Simulation summary

Crystal	Space group	System	Functional	Remark	Result	expt.
Nb₂TiHfN₄	P2/m, no. 10	-	PET-OMat-S (machine-learned potential)	-	shear modulus (Hill average) 115.8 GPa; Young's modulus (Hill average) 305.1 GPa	-
Ru4NiSi10	I4/m	-	MACE-MPA-0 (machine-learned potential)	-	shear modulus (Hill average) 56.72 GPa; Young's modulus (Hill average) 153.4 GPa; elastic constant C11 229.8 GPa; elastic constant C12 129.2 GPa; elastic constant C13 146.9 GPa; elastic constant C33 258.4 GPa	-
indium(III) nitride (InN)	-	-	SevenNet-0+D3(BJ) (machine-learned potential)	-	shear modulus (Hill average) 47.08 GPa; Young's modulus (Hill average) 124.8 GPa; elastic constant C11 191.4 GPa; elastic constant C12 98.20 GPa; elastic constant C13 76.66 GPa; elastic constant C33 189.9 GPa	C12 = 104 GPa (298 K); InN (P63mc): C11 = 225 GPa (film, grazing-incidence inelastic x-ray scattering), C13 = 108 GPa (film, grazing-incidence inelastic x-ray scattering), C33 = 265 GPa (film, grazing-incidence inelastic x-ray scattering)
Al₂InSb₃	Imm2, no. 44	-	PET-OMAD-S (machine-learned potential)	-	shear modulus (Hill average) 24.29 GPa; Young's modulus (Hill average) 61.85 GPa	-
Al₅P₄As	Imm2, no. 44	-	GFN1-xTB (tight binding)	-	shear modulus (Hill average) 36.37 GPa; Young's modulus (Hill average) 92.87 GPa	-
Ga2Pb	Fd-3m	-	PET-OMat-S (machine-learned potential)	-	shear modulus (Hill average) 1.36 GPa; Young's modulus (Hill average) 4.05 GPa; elastic constant C11 39.21 GPa; elastic constant C12 36.43 GPa; elastic constant C44 1.35 GPa	-
GaInPSb	Pmm2, no. 25	-	PET-OMAD-S (machine-learned potential)	-	shear modulus (Hill average) 25.33 GPa; Young's modulus (Hill average) 66.00 GPa; Poisson's ratio (Hill average) 0.302; Vickers hardness (empirical estimate) 3.826 GPa; longitudinal speed of sound in a polycrystal 4.137 km/s; transverse speed of sound in a polycrystal 2.202 km/s	-
CoAlNi	P3m1	-	EAM (force field)	doubtful: it relaxed to a cell whose proportions differ from the given one's by over 8%	shear modulus (Hill average) 37.01 GPa; Young's modulus (Hill average) 97.42 GPa; elastic constant C11 150.5 GPa; elastic constant C12 64.02 GPa; elastic constant C13 49.76 GPa; elastic constant C33 167.2 GPa	-
diamond-cubic Ge	Fd-3m	-	GGA-PBEsol	-	shear modulus (Hill average) 43.84 GPa; Young's modulus (Hill average) 108.2 GPa; elastic constant C11 109.4 GPa; elastic constant C44 54.93 GPa; transverse speed of sound in a polycrystal 2.923 km/s; elastic Debye temperature 336.6 K	shear modulus = 53 GPa, Young's modulus = 129 GPa, C11 = 129.2 GPa (single crystal, 273 K, high purity), C44 = 67.1 GPa (single crystal, 298 K), transverse speed of sound = 3.18 km/s (298 K, quasi-isotropic), Debye temperature = 378 K (diamond)
Al₆Zn₃Nb₄Si₃	Pmm2, no. 25	-	PET-OMat-S (machine-learned potential)	-	shear modulus (Hill average) 84.10 GPa; Young's modulus (Hill average) 207.3 GPa	-
AlScYN₃	P3m1, no. 156	-	PET-OMat-S (machine-learned potential)	-	shear modulus (Hill average) 105.7 GPa; Young's modulus (Hill average) 266.5 GPa; elastic constant C11 342.2 GPa; elastic constant C12 127.2 GPa; elastic constant C13 82.79 GPa; elastic constant C33 400.4 GPa	-
Zn₂HgCdS₄	P3m1, no. 156	-	SevenNet-0 (machine-learned potential)	-	shear modulus (Hill average) 19.73 GPa; Young's modulus (Hill average) 52.97 GPa; elastic constant C11 81.07 GPa; elastic constant C12 44.94 GPa; elastic constant C13 37.74 GPa; elastic constant C33 103.2 GPa	-
ZrHfGeSiO₈	P-1, no. 2	-	PET-MAD-S 1.6 (machine-learned potential)	-	shear modulus (Hill average) 132.1 GPa; Young's modulus (Hill average) 335.3 GPa; Poisson's ratio (Hill average) 0.270; longitudinal speed of sound in a polycrystal 8.014 km/s; transverse speed of sound in a polycrystal 4.501 km/s; elastic Debye temperature 679.2 K	-
L12 Ni₃Mn	Pm-3m, no. 221	-	SevenNet-0 (machine-learned potential)	-	shear modulus (Hill average) 59.24 GPa; Young's modulus (Hill average) 160.2 GPa; elastic constant C11 240.2 GPa; elastic constant C12 151.3 GPa; elastic constant C44 71.80 GPa; Poisson's ratio (Hill average) 0.352	-
hcp metallic lead	P6₃/mmc, no. 194	-	PET-OMat-S (machine-learned potential)	-	shear modulus (Hill average) 6.58 GPa; Young's modulus (Hill average) 18.72 GPa; elastic constant C11 51.22 GPa; elastic constant C12 36.84 GPa; elastic constant C13 33.39 GPa; elastic constant C33 50.57 GPa	Pb (Fm-3m): shear modulus = 5.4 GPa, Young's modulus = 15.9 GPa (293 K)
HgCdS₂	P-4m2, no. 115	-	PET-OMat-S (machine-learned potential)	-	shear modulus (Hill average) 17.11 GPa; Young's modulus (Hill average) 46.16 GPa; elastic constant C11 79.95 GPa; elastic constant C12 28.44 GPa; elastic constant C13 44.59 GPa; elastic constant C33 63.36 GPa	-
Zn₂Hg₃Mg₃Se₈	Cmm2, no. 35	on the lattice of Cd3Hg3Zn2Se8	r²SCAN	-	shear modulus (Hill average) 18.75 GPa; Young's modulus (Hill average) 49.46 GPa; Poisson's ratio (Hill average) 0.319; longitudinal speed of sound in a polycrystal 3.600 km/s; transverse speed of sound in a polycrystal 1.857 km/s	-
Pt₂GeSi	Pmc2₁, no. 26	-	MACE-MPA-0 (machine-learned potential)	-	shear modulus (Hill average) 53.78 GPa; Young's modulus (Hill average) 145.9 GPa	-
Zr₃Si₃N₈	C2, no. 5	-	MACE-MPA-0 (machine-learned potential)	-	shear modulus (Hill average) 57.88 GPa; Young's modulus (Hill average) 152.8 GPa; Poisson's ratio (Hill average) 0.320; longitudinal speed of sound in a polycrystal 6.904 km/s; transverse speed of sound in a polycrystal 3.554 km/s; elastic Debye temperature 515.2 K	-
TlAgLi₂	Fm-3m, no. 225	-	PET-OMat-S (machine-learned potential)	-	shear modulus (Hill average) 13.16 GPa; Young's modulus (Hill average) 35.05 GPa; elastic constant C11 40.16 GPa; elastic constant C12 32.07 GPa; elastic constant C44 27.37 GPa; Poisson's ratio (Hill average) 0.332	-
Ti₃TaSi₄	Pmmm, no. 47	-	PET-OMAD-S (machine-learned potential)	-	shear modulus (Hill average) 49.56 GPa; Young's modulus (Hill average) 133.1 GPa; Poisson's ratio (Hill average) 0.343; longitudinal speed of sound in a polycrystal 5.772 km/s; transverse speed of sound in a polycrystal 2.821 km/s; elastic Debye temperature 386.3 K	-
InGaAlSb3	P3m1	-	r2SCAN+D3(BJ)	-	shear modulus (Hill average) 26.84 GPa; Young's modulus (Hill average) 68.57 GPa; elastic constant C11 90.15 GPa; elastic constant C12 35.51 GPa; elastic constant C13 26.81 GPa	-
Ir₄HfSc	F-43m, no. 216	-	PET-OMat-S (machine-learned potential)	-	shear modulus (Hill average) 101.5 GPa; Young's modulus (Hill average) 265.6 GPa; elastic constant C11 333.5 GPa; elastic constant C12 179.8 GPa; elastic constant C44 122.2 GPa	-
WVC₂	Pmm2, no. 25	-	PET-MAD-S 1.6 (machine-learned potential)	-	shear modulus (Hill average) 228.6 GPa; Young's modulus (Hill average) 536.8 GPa; Poisson's ratio (Hill average) 0.174; longitudinal speed of sound in a polycrystal 7.290 km/s; transverse speed of sound in a polycrystal 4.580 km/s; elastic Debye temperature 700.1 K	-